Computed values

CuV2S4 in Fd-3m, under an applied pressure of 3 GPa
functional: vdW-DF-cx
remark: doubtful: the run may have ended in a false, metastable or unconverged electronic or spin state
net spin moment: 0.33 μB/atom

MgSnO2 in Cm
functional: PBE
average distance from the Sn site to its 4 nearest neighbors: 2.494 Å

TaWC2 in C2/m, (001)-plane biaxial strain: -2.25%
functional: PBEsol
volume per atom: 10.4 Å³/atom

SnZnS2 in Pm, under uniaxial strain of +2% in the [100] direction
functional: HSE03
remark: doubtful: the step to a band edge, which was taken from another method's bands, may not hold here
calculated energy gap: 0.22 eV

CdI2-type FeI2, (0001)-plane biaxial strain: -3%
functional: rev-vdW-DF2
maximum local spin moment: 3.311 μB
strain energy: 11.77 meV atom⁻¹
average in-plane normal stress (+ tensile, − compressive): -2.268 GPa
observed: unstrained FeI2 (P-3m1): ordered moment 3.7 μB (for Fe)

Li2AgHF2 in P-3m1
functional: PBE+D3(BJ)
volume per atom: 10.1 Å³/atom

PbSc2HfO6 in P4/mmm
functional: HSEsol
calculated minimum vertical band gap: 1.834 eV

Ca2TiSnO6 in P4/mmm
functional: rigid-ion Morse (force field)
volume per atom: 12.2 Å³/atom

Mg3ZnO4 in R-3m
functional: PBE
mass density: 4.301 g cm⁻³
mean distance to the closest neighbouring atom: 2.129 Å
a-axis length: 3.025 Å
cell parameter along the c axis: 29.57 Å
smallest separation between any zinc atom and another atom: 2.165 Å

La3NaAu2O6 in C2/m
functional: revPBE
volume per atom: 20.5 Å³/atom

PbSiGe2 in P3m1
functional: LDA
volume per atom: 25.9 Å³/atom

Pb3Zr2SnO9 in P4/mmm, under an applied pressure of 3 GPa
functional: HSE06
calculated energy gap: 3.56 eV

Co3Sn2 in R-3m, (0001)-plane biaxial strain: +3%
functional: PBEsol
net spin moment: 0.27 μB/atom

Cr in Im-3m
functional: PBE
remark: doubtful
volume per atom: 11.5 Å³/atom
observed: volume 11.99 Å³/atom (diffraction)

Co2Ag2AlAs in P3m1, under uniaxial strain of +3% in the [0001] direction
functional: PBE
remark: doubtful
maximum local spin moment: 0.000 μB

KLaTi2O6 in Amm2, +2.25% shear strain between [100] and [001]
functional: PBE
conduction-band effective mass: 1.01 m_0

Cu2CdSnO4 in I4mm
functional: r2SCAN+D3(BJ)
volume per atom: 12.4 Å³/atom

In2TeSe, two-dimensional structure, in-plane ε_xx = ε_yy = +0.75%
functional: PBEsol
strain energy: 0.674 meV atom⁻¹
mean in-plane stress (σ_xx + σ_yy)/2 (negative in compression): 0.444 N/m

Ga2CS in R3m, under uniaxial strain of -2% in the [0001] direction
functional: PBE
volume per atom: 16.3 Å³/atom

Si3GeO8 in C2
functional: PBEsol
volume per atom: 14.8 Å³/atom

CaMgZnN2 in P2/c
functional: r²SCAN
conduction-band effective mass: 0.20 m_0

BiSbSeTe2 in Cm, (001)-plane biaxial strain: +2%
functional: PET-MAD-S 1.6+D3(BJ) (machine-learned potential)
volume per atom: 32.5 Å³/atom

wurtzite AlAs
functional: PBEsol
remark: doubtful
volume per atom: 22.9 Å³/atom
observed: AlAs (F-43m): volume 22.67 Å³/atom (diffraction)

HfMoS3 in P21/m
functional: PBEsol
average DOS within approximately ±0.2 eV of the Fermi level: 0.273 states/eV per atom